Cd2SnGeO6 (space group R3), -1% biaxial strain in the (0001) plane
functional: HSE06@PBE
calculated E_g^dir: 2.174 eV

LiAsP3O10H (space group C2)
functional: GGA-PBEsol
calculated E_g: 4.48 eV

2H-silicon carbide, -0.5% axial strain in the [0001] direction
functional: Tersoff (force field)
cell volume per atom: 10.0 Å^3/atom
measured: unstrained SiC (P63mc): volume 10.34 Å³/atom (diffraction)

Al₂B₂N₃As (space group #160)
functional: PBE+D3(BJ)
cell volume per atom: 10.2 Å^3/atom

Sb2Mn2O7 (space group Fd-3m)
functional: GGA-PBEsol
remark: not the ground state; doubtful
harmonic average of the effective mass of holes over crystal directions: 6.888 m_e

HfSnO₄ (space group #115)
functional: GW (G₀W₀@LDA)
calculated E_g: 3.40 eV

WP2 (space group Cmc21), +2% uniaxial strain along [010]
functional: GGA-PBE
lattice parameter a: 3.175 Å
b lattice parameter: 11.44 Å
lattice constant c: 4.976 Å
ρ: 9.034 g/cc
mean distance to the closest neighbouring atom: 2.287 Å
shortest bond length from P to its first coordination sphere: 2.178 Å
measured: WP2 (Cmc21): a = 3.168, b = 11.165, c = 4.975 Å (295 K, X-ray diffraction, on the paper's own axes); unstrained WP2 (MoP2 type, Cmc21): density 9.17 g/cm³

Li₂CdMnF₇ (space group #74)
functional: r²SCAN
net magnetic moment μ: 0.36 μ_B/atom

SnGeSiO6 (space group P2)
functional: MACE-MPA-0 (machine-learned potential)
cell volume per atom: 17.6 Å^3/atom

copper aluminum ditelluride (space group #38)
functional: LDA
near-Fermi-level density of states (DOS, window half-width ≈ 0.2 eV): 0.248 states/eV per atom
average electron speed at the Fermi level: 8.723 10⁵ m/s

Y₆ScInN₈ (space group #12)
functional: PBEsol0
calculated E_g^dir: 2.220 eV

wurtzite cadmium selenide, initial space group Cmc21
functional: GGA-PBEsol
calculated E_g: 0.54 eV
measured: band gap 1.8 eV (0 K)

Si₂GeO₆ (space group #5)
functional: GGA-PBE
lattice parameter a: 8.807 Å
b lattice parameter: 5.005 Å
lattice constant c: 5.576 Å
ρ: 3.038 g/cc
mean distance to the closest neighbouring atom: 1.645 Å
conventional unit cell angle β: 90.69 deg

ReSTe (space group #187)
functional: GGA-PBEsol
near-Fermi-level density of states (DOS, window half-width ≈ 0.2 eV): 0.811 states/eV per atom
near-E_F spin polarization: 8.26 %
largest on-site spin moment: 0.361 Bohr magnetons

GaBP2 (space group R3m), -3% biaxial strain in the (0001) plane
functional: HSEsol
calculated E_g: 0.55 eV

Cu (space group Fm-3m)
functional: GGA-PBE
near-Fermi-level density of states (DOS, window half-width ≈ 0.2 eV): 0.299 states/eV per atom
average electron speed at the Fermi level: 10.89 10⁵ m/s

CsBaBr3 (space group Pnma)
functional: PET-OMat-S (machine-learned potential)
enthalpy of formation: -2.18 eV/atom

TiAl₂ (space group #65), -0.75% (001) biaxial strain
functional: EAM (force field)
strain-induced change in total energy: 0.473 meV atom⁻¹
average in-plane normal stress (+ tensile, − compressive): -0.549 GPa

CaCu2P2 (space group I4/mmm), on the lattice of CaPd2P2
functional: PET-OMat-S (machine-learned potential)
minimum optical phonon frequency ω_min at the Γ point (imaginary modes negative): -51.46 cm-1

SnMoSe₂S₂ (space group #156)
functional: PBE+D3(BJ)
ρ: 5.824 g/cc
mean distance to the closest neighbouring atom: 2.554 Å
lattice parameter a: 3.432 Å
lattice constant c: 12.21 Å
mean bond length between the Sn site and its 6 nearest neighbours: 2.630 Å

MnNiZn₂Te₄ (space group #25), ε_biax = +2% in the (001) plane, all other strains zero
functional: GGA-PBEsol
remark: doubtful: the k-mesh, or the interpolation on it, may be too coarse
net magnetic moment μ: 0.41 μ_B/atom

TiO2-II (space group Pbcn), -3% uniaxial strain along [010]
functional: HSE06
calculated E_g^dir: 4.059 eV
measured: unstrained TiO2 (anatase, I41/amd): smallest direct gap 3.5 eV

Zr4RuPt3Si4 (space group Pm), +2% uniaxial strain along [010]
functional: SevenNet-0 (machine-learned potential)
strain-induced change in total energy: 1.568 meV atom⁻¹
applied uniaxial stress (σ > 0 for tension): 1.534 GPa

TaInPI, nanosheet
functional: LDA
remark: doubtful
workfunction: 3.52 eV